Computed values

crystal; space group; system; method; remark; result; measured
AgAlSSe; #24; -; r2SCAN; -; mean electron mass 0.21 electron masses; -
1T-PtS2; P-3m1; +1.5% biaxial strain in the (10-10) plane; SevenNet-l3i5+D3(BJ) (machine-learned potential); -; volume 18.0 Å³ per atom; unstrained PtS2 (P-3m1): volume = 18.26 Å³/atom (diffraction)
Cu3V2O8; #2; -; HSE06; -; calculated band gap 2.92 eV; band gap = 2.18 eV (powder, diffuse reflectance)
MgCd2HgSe4; I-42m; -; PBEsol; -; bulk modulus 50 GPa; -
Kr; #194; -; vdW-DF3-opt1; without LO-TO splitting; top optical phonon 59 cm⁻¹; -
NaLiAg2HfS4; #111; (001) in-plane biaxial strain of +2%; PET-OMat-S (machine-learned potential); -; volume 25.9 Å³ per atom; -
Li6SbO5I; #216; -; PBEsol; -; bulk modulus 54 GPa; -
Mg2CuGaSe4; #121; -; TASK; -; mean electron mass 0.24 electron masses; -
ZrTaGaC; P-3m1; -; MACE-MPA-0 (machine-learned potential); -; bulk modulus 148 GPa; -
Cu3Ge; #194; -; r2SCAN; -; volume 12.4 Å³ per atom; -
CsNaHgSe2; #119; -; TASK; -; mean electron mass 0.28 electron masses; -
In2NAs; #156; -; WC; -; calculated band gap 0.00 eV; -
Al4SnSiSe2; #82; -; PBEsol; -; lowest optical phonon at the zone centre (negative if imaginary) 73.00 cm⁻¹; -
Ta3Cr2; #139; -; PET-OMat-S (machine-learned potential); -; energy of formation -0.03 eV per atom; -
Ba2ScO3Cl; #129; -; LMBJ; -; hole mass (harmonic mean over directions) 2.598 m_e; -
Cs2SnCl5Br; I4mm; -; PET-OMat-S+D3(BJ) (machine-learned potential); -; lowest optical phonon at the zone centre (negative if imaginary) 42.80 cm⁻¹; -
Ga3NPSb; P3m1; at 2 GPa; r2SCAN; -; change in volume -2.379 %; -
SnTiS2Se2; #156; external pressure of 4 GPa; HSE06; -; calculated smallest direct gap 0.784 eV; -
Na2GeN2; I4/mmm; +1.5% biaxial strain in the (100) plane, other dimensions held; HSE06; without LO-TO splitting; top optical phonon 980 cm⁻¹; -
Sc2CuAl3; #8; -; MACE-MPA-0 (machine-learned potential); -; volume 17.7 Å³ per atom; -
CaMg2Sb2; P-3m1; -; revM06; -; calculated band gap 2.64 eV; -
TiV2C2; R-3m; -; r2SCAN; without LO-TO splitting; top optical phonon 675 cm⁻¹; -
CaNiPN; #129; -; vdW-DF-cx; -; energy of formation -1.09 eV per atom; -
Ti6BP2; P-62m; -; HSE06; -; bulk modulus 180 GPa; -
ScInSb2S6; R3m; -3% biaxial strain in the (0001) plane; LDA; -; calculated smallest direct gap 0.881 eV; -
Ca2SiO4; #11; -; LDA; doubtful; volume 12.4 Å³ per atom; Ca2SiO4 (P21/c): volume = 12.32 Å³/atom (diffraction)
lithium niobate-type ZnGeO3; -; -; MS-PBEl; -; energy of formation -1.42 eV per atom; -
InCu4Sn; F-43m; -; PET-MAD-S 1.6 (machine-learned potential); -; "longitudinal speed of sound in a polycrystal 3.897 km/s; transverse speed of sound in a polycrystal 1.838 km/s; elastic Debye temperature 250.0 K"; -
Sc2GeSe; #166; under +1.12% shear between [0001] and [1-100]; r2SCAN; without LO-TO splitting; top optical phonon 262 cm⁻¹; -
Lu2InBiO6; #146; -; PBEsol; -; volume 14.0 Å³ per atom; -
Hf2Ti2Al3; #191; -; PBEsol+DMFT; -; calculated band gap 0.00 eV; -
TiNbMoCu; #216; (001) in-plane biaxial strain of -1%; HSE06; -; "density of states within about 0.2 eV of the Fermi level 0.754 states/eV per atom; mean Fermi velocity 4.134 10⁵ m/s; energy relative to the unstrained cell 1.516 meV/atom; mean in-plane stress, positive in tension -1.829 GPa"; -